First-principles data

K2DyCl5 (Pnma, No. 62) by DFT-HSE06 (remark: 4f levels left out) => calculated E_gap 6.42 eV
FeTa2S6 (C2/m, No. 12) by r²SCAN+rVV10 => heat of formation -0.93 eV atom⁻¹
LiCuSe2 (Pnnm, No. 58) by DFT-HSE06 => calculated smallest valence-to-conduction band separation at the same k-point 1.06 eV, calculated Eg^SOC 0.36 eV
(10-14)-oriented Hf2CN surface (R-3m, No. 166) by DFT-r2SCAN => WF 2.67 eV
Mg2PN3 (Cc, No. 9) by DFT-r2SCAN => volumetric mass density 3.10 g/cm³, decomposition energy (negative if stable) 86 meV per atom, cohesion energy 4.57 eV atom⁻¹
MgIn2SnAs4H (Cm, No. 8), spin-paired calculation by DFT-r2SCAN => volumetric mass density 4.79 g/cm³, cohesion energy 2.91 eV atom⁻¹
ZnFeSi2O6 (C2/c, No. 15) by r²SCAN+U+rVV10 => heat of formation -2.50 eV atom⁻¹
CdSnSbP (Cc, No. 9), substitutional Ag on the Cd site (Ag_Cd) by the study of a defect (r²SCAN+rVV10, against HSE06's band edges) => defect formation energy at mid-gap under the most favorable growth conditions 0.67 eV
Bi2GeO5 (Cmc2_1, No. 36) by an optimally tuned hybrid (PBE-based, with a spin-orbit correction) => calculated Eg^dir − Eg (optimally tuned hybrid) 0.15 eV
La3Ir4Ge4 (Immm) by r²SCAN+rVV10 => cell volume per atom 20.3 Å^3/atom
Cr2SnTeO8 (Cmmm, No. 65) by DFT-HSE06 => heat of formation -1.71 eV atom⁻¹
thortveitite-type Ca2As2O7 (C2/m) by an optimally tuned hybrid with spin-orbit coupling => calculated E_gap 7.32 eV
(210)-oriented HfZr2Ge2 surface (P4/mbm, No. 127) by r²SCAN+rVV10 => WF 3.83 eV
RbCuO2 (Cmcm) by DFT-HSE06 => calculated E_gap 3.05 eV
(211)-oriented A15 Nb3Sb surface by DFT-r2SCAN (remark: on (211), next to Nb) => r2SCAN CH4* dissociation barrier 0.60 eV, r2SCAN CH4(g) dissociative chemisorption barrier 0.292 eV, r2SCAN dissociative adsorption energy of CH4 (adjacent fragments) -0.96 eV, transition-state energy ETS for dissociative adsorption of CH4 (r²SCAN) 0.29 eV
La2Fe2P2N (C2/m, No. 12) by DFT-r2SCAN => max. atomic moment 2.34 μB, μ_0M_s 0.00 T, magnitude of the spin polarisation of the Fermi-level density of states 0.00 %, energy of the lowest non-ferromagnetic order relative to the ferromagnetic state -58 meV per magnetic atom
PrMg8Zn4 (I4/mmm, No. 139) by DFT-r2SCAN => shear elastic modulus 41 GPa, modulus of elasticity in tension 97 GPa
Ga8Al8As8P7N (P1) by HSEsol => calculated E_gap 1.46 eV
Ba(BrO3)2 (Fdd2, No. 43) by r²SCAN+rVV10 => heat of formation -0.78 eV atom⁻¹ [experiment: Ba(BrO3)2 (phase not stated): formation enthalpy = -171.65 kcal/mol, or -0.82705 eV/atom (298 K)]
Ta2ReOs (Fm-3m, No. 225) by DFT-r2SCAN => volumetric mass density 19.12 g/cm³, decomposition energy (negative if stable) 28 meV per atom, cohesion energy 8.32 eV atom⁻¹, DOS at EF 0.61 per eV per atom
Ba2Ga2Ti4O13 (C2/m, No. 12) by r²SCAN+U => volumetric mass density 5.09 g/cm³, decomposition energy (negative if stable) 19 meV per atom
NiFe2O4 (P4_122, No. 91) by r²SCAN+U => K0 198 GPa [experiment: NiFe2O4 (Fd-3m): bulk modulus = 187.7 GPa (polycrystal, 298 K, adiabatic)]
orthorhombic BeSiN2 by a fit to the RPA's screening (on r²SCAN's bands) => range-separation parameter μ 1.49 Å⁻¹
(310)-oriented Ni5B2 surface (C2/c, No. 15), spin-paired calculation by DFT-r2SCAN => WF 5.09 eV
CaMn5I12 (C2/m) by r²SCAN+U+rVV10 => volumetric mass density 4.85 g/cm³, decomposition energy (negative if stable) 7 meV per atom
WC-type HfS (P-6m2, No. 187) by r²SCAN, with faces that a learned potential relaxed and DFT didn't => 5 nm particle formation energy from slabs optimized with a machine learning potential rather than DFT -1.423 eV atom⁻¹
Zr3CBi (Cmcm), (150) surface by r²SCAN+rVV10 => E_surf 1.67 J/m^2
A-type Pr2O3 by DFT-HSE06 (remark: 4f levels left out) => calculated E_gap 5.19 eV [experiment: band gap = 3.9 eV (single crystal, optical absorption edge)]
NdCo9Ga4 (I4/mcm), (100) surface by DFT-r2SCAN => E_surf 1.77 J/m^2
Mg36FeIr17 (P4/mmm, No. 123) by DFT-r2SCAN => cell volume per atom 16.7 Å^3/atom
Cu2BeSiTe4 (I-42m) by DFT-r2SCAN => volumetric mass density 5.58 g/cm³, decomposition energy (negative if stable) 35 meV per atom, cohesion energy 3.35 eV atom⁻¹
(110)-oriented sphalerite-type CdTe surface by HSE06, as a correction to r²SCAN+rVV10 => ionization energy I from DFT-HSE06 5.74 eV, electron affinity (EA) from the HSE06 hybrid functional 4.16 eV [experiment: ionisation energy = 5.78 eV ((110) face); CdTe (cubic, F-43m): electron affinity = 4.28 eV]